With PBEsol, we obtain for ordered Sn0.125Si0.875 (Amm2, No. 38) (on the lattice of GeSi7) a D(E) averaged from about 0.2 eV below to about 0.2 eV above EF of 0.039 states/eV per atom.
Calculations on Nb2TaP3 (P-3m1, No. 164) with PBE yield a D(E) averaged from about 0.2 eV below to about 0.2 eV above EF of 0.690 states/eV per atom.
Calculations on CoAl2 (I4/mmm) with PBE yield a D(E) averaged from about 0.2 eV below to about 0.2 eV above EF of 0.493 states/eV per atom, a ⟨vF⟩ of 3.210 10⁵ m/s, a polycrystalline shear modulus in the Voigt-Reuss-Hill approximation of 64.95 GPa, an isotropic Young's modulus in the Voigt–Reuss–Hill (VRH) scheme of 169.1 GPa and a νH of 0.302.
Calculations on BaSrNiAsO6 (F-43m) with LAK (remark: doubtful) yield a D(E) averaged from about 0.2 eV below to about 0.2 eV above EF of 0.150 states/eV per atom.
Calculations on an atomically thin sheet of WAsBr with rev-vdW-DF2 (remark: doubtful) yield a D(E) averaged from about 0.2 eV below to about 0.2 eV above EF of 0.272 states/eV per atom.
With PBEsol, we obtain for TiCu (P-6m2) (at 3 GPa) a D(E) averaged from about 0.2 eV below to about 0.2 eV above EF of 1.029 states/eV per atom and a ⟨vF⟩ of 3.021 10⁵ m/s.
Calculations on MoZrLi2O4 (P-6m2, No. 187) (+3% biaxial strain in the (0001) plane) with r2SCAN+rVV10 yield a D(E) averaged from about 0.2 eV below to about 0.2 eV above EF of 0.532 states/eV per atom.
Calculations on NbTiN2 (I41/amd, No. 141) with LAK yield a D(E) averaged from about 0.2 eV below to about 0.2 eV above EF of 0.450 states/eV per atom.
With r2SCAN, we obtain for hcp zinc metal (remark: doubtful) a D(E) averaged from about 0.2 eV below to about 0.2 eV above EF of 0.171 states/eV per atom and a ⟨vF⟩ of 15.58 10⁵ m/s.
Calculations on Ti2SiGe (Pmmm) (+1.6% uniaxial strain along [100]) with r2SCAN yield a D(E) averaged from about 0.2 eV below to about 0.2 eV above EF of 0.513 states/eV per atom.
Calculations on Ni2Pd3CoFe2 (Pmmm, No. 47) (+3% biaxial strain in the (100) plane) with LDA (remark: doubtful) yield a D(E) averaged from about 0.2 eV below to about 0.2 eV above EF of 0.739 states/eV per atom.
With AM05, we obtain for hexagonal nickel monoselenide (+2% biaxial strain in the (0001) plane) a D(E) averaged from about 0.2 eV below to about 0.2 eV above EF of 0.690 states/eV per atom.
With PBE, we obtain for Al4CuRh (I422, No. 97) (-2% uniaxial strain along [001]) (remark: doubtful: the k-mesh, or the interpolation on it, may be too coarse) a D(E) averaged from about 0.2 eV below to about 0.2 eV above EF of 0.352 states/eV per atom.
With LDA, we obtain for Cu2MgSiO4 (P-3m1, No. 164) (remark: doubtful) a D(E) averaged from about 0.2 eV below to about 0.2 eV above EF of 0.342 states/eV per atom.
Calculations on In2NAs (P3m1, No. 156) (+0.5% biaxial strain in the (0001) plane) with PBEsol yield a D(E) averaged from about 0.2 eV below to about 0.2 eV above EF of 0.192 states/eV per atom, a strain energy per atom of 0.383 meV per atom and a ⟨σ∥⟩ (tension positive) of 0.645 GPa.
Calculations on NaCl-type hafnium(IV) carbide with MS2 yield a D(E) averaged from about 0.2 eV below to about 0.2 eV above EF of 0.133 states/eV per atom, a polycrystalline shear modulus in the Voigt-Reuss-Hill approximation of 199.4 GPa, an isotropic Young's modulus in the Voigt–Reuss–Hill (VRH) scheme of 475.2 GPa, an elastic stiffness constant C11 of 559.1 GPa, an elastic stiffness constant C12 of 106.0 GPa and an elastic stiffness constant C44 of 183.1 GPa. When it is measured, the shear modulus is 179 GPa (rock salt), the Young's modulus is 424 GPa (rock salt), the C11 is 500 GPa, the C12 is 114 GPa (B1 NaCl, 298 K) and the C44 is 180 GPa (B1 NaCl, 298 K).
With PBEsol, we obtain for Bi2Na3 (C2/c, No. 15) (+2.4% uniaxial strain along [100], other dimensions held) (remark: doubtful) a D(E) averaged from about 0.2 eV below to about 0.2 eV above EF of 0.311 states/eV per atom.
With PBE, we obtain for TiMo3N4 (P-6m2) (+3% biaxial strain in the (11-20) plane, other dimensions held) a D(E) averaged from about 0.2 eV below to about 0.2 eV above EF of 0.467 states/eV per atom, a strain energy per atom of 41.49 meV per atom and a ⟨σ∥⟩ (tension positive) of 20.83 GPa.
Calculations on an atomically thin sheet of TaCrSe4 with r2SCAN yield a D(E) averaged from about 0.2 eV below to about 0.2 eV above EF of 0.207 states/eV per atom, a spin polarisation in the vicinity of the Fermi level of 0.48 % and a largest local spin magnetic moment μ_spin of 2.880 μB.
With PBEsol, we obtain for half-Heusler BiPtLu (F-43m, No. 216) a D(E) averaged from about 0.2 eV below to about 0.2 eV above EF of 0.062 states/eV per atom.
Calculations on Ag5CuIn2 (Pmm2) with PBE yield a D(E) averaged from about 0.2 eV below to about 0.2 eV above EF of 0.320 states/eV per atom.
With PBE, we obtain for an atomically thin sheet of ordered Hf0.5Ti0.5SeTe (-1.2% uniaxial strain in its plane, at right angles to a shortest lattice vector) a D(E) averaged from about 0.2 eV below to about 0.2 eV above EF of 0.259 states/eV per atom, a strain energy per atom of 1.015 meV per atom and an in-plane uniaxial stress (+ tensile, − compressive) of -0.646 N/m.
Calculations on NiPt2Rh (P3m1, No. 156) (on the lattice of CoPt2Ni) with LDA yield a D(E) averaged from about 0.2 eV below to about 0.2 eV above EF of 1.795 states/eV per atom, a ⟨vF⟩ of 2.698 10⁵ m/s, a spin polarisation in the vicinity of the Fermi level of -15.59 % and a largest local spin magnetic moment μ_spin of 0.741 μB.
With LDA, we obtain for ZnCuNiTi (P4mm, No. 99) a D(E) averaged from about 0.2 eV below to about 0.2 eV above EF of 0.759 states/eV per atom and a ⟨vF⟩ of 2.994 10⁵ m/s.